{"compound": "trigonal Al1 Ga2 Pd2", "space_group": "P-3m1", "method": "DFT (r2SCAN)", "density [g/cm³]": 7.86, "energy above competing phases [meV/atom]": 10, "cohesive energy [eV/atom]": 4.13, "states at Fermi level [per eV per atom]": 0.23}
{"compound": "cubic Al1 Mn2 V1", "space_group": "Fm-3m", "observed": "saturation moment per atom = 0.4575 μB (polycrystal, 5 K, SQUID VSM magnetisation)", "method": "DFT (r2SCAN)", "magnetic moment [μB/atom]": 1.04}